Simulation summary

With hybrid DFT (HSE06), we obtain for N-Nb2O5 (space group C2/m) (ε_biax = +2% in the (001) plane) a calculated direct gap E_g,dir of 3.438 eV, a harmonic average of the effective mass of holes over crystal directions of 9.257 mₑ, an E(ε) − E(0) of 14.15 meV atom⁻¹ and a mean in-plane stress (negative in compression) of 7.757 GPa. Experiment gives unstrained Nb2O5 (orthorhombic T-phase, Pbam) a band gap of 3.42 eV (powder, UV-vis spectroscopy).
With HSE06+D3, we obtain for monoclinic C22H18B2 (space group P2_1/c) (at 4 GPa) a calculated direct gap E_g,dir of 2.784 eV and a harmonic average of the effective mass of holes over crystal directions of 2.161 mₑ.
Calculations on monoclinic Pb3Be3S2Se4 (space group Cm) (-1.5% uniaxial strain parallel to [010]) with PBEsol+D3(BJ) yield a calculated direct gap E_g,dir of 1.332 eV.
Calculations on tetragonal BaSrAu2S2F2 (space group P4mm) with DFT (r2SCAN) yield a calculated direct gap E_g,dir of 0.742 eV.
Calculations on trigonal CsGeSbI6 (space group P312) with DFT-PBEsol yield a calculated direct gap E_g,dir of 2.362 eV.
With LDA (VWN), we obtain for trigonal GeSb4Te7 (strained +4.5% in shear between [0001] and [1-100]) a calculated direct gap E_g,dir of 0.202 eV.
Calculations on Ag3AsO4 (space group R3c) (-0.5% uniaxial strain along [11-20]) with GW (G0W0 from HSE06) yield a calculated direct gap E_g,dir of 1.934 eV. In the lab, Ag3AsO4 (P-43n) shows an optical gap of 1.55 eV (from a Tauc plot for direct transitions, at an unstated temperature, by diffuse reflectance, on a powder).
With PBE0, we obtain for rhombohedral InAl3AsSb3 (space group R3m) a calculated direct gap E_g,dir of 1.602 eV.
With hybrid DFT (HSE06), we obtain for rhombohedral SrCa2Al4O9 (space group R32) a calculated direct gap E_g,dir of 4.929 eV.
With DSH, we obtain for tetragonal C5H5NO (space group P4_12_12) (at 4 GPa) a calculated direct gap E_g,dir of 5.790 eV.
With BEEF-vdW, we obtain for monoclinic SrZn2F6 (space group C2/m) a calculated direct gap E_g,dir of 4.989 eV.
Calculations on monoclinic In3GaAl4SbAs7 (space group Pm) (ε_biax = +1.2% in the (100) plane) with hybrid DFT (HSE06) yield a calculated direct gap E_g,dir of 0.754 eV, an E(ε) − E(0) of 2.526 meV atom⁻¹ and a mean in-plane stress (negative in compression) of 1.351 GPa.
Calculations on monoclinic In2PAs (space group Pm) with DFT (r2SCAN) yield a calculated direct gap E_g,dir of 0.518 eV.
Calculations on gamma-Si3N4 (space group Fd-3m) (-1.5% biaxial strain in the (111) plane) with TM yield a calculated direct gap E_g,dir of 3.417 eV. As measured, unstrained Si3N4 (Fd-3m) has a band gap of 5.05 eV.
Calculations on trigonal NaFeAlH6 (space group P312) (ε_biax = +0.75% in the (0001) plane) with B3LYP yield a calculated direct gap E_g,dir of 3.485 eV.
With r2SCAN-L, we obtain for SnGaF5 (space group Immm) a calculated direct gap E_g,dir of 4.171 eV.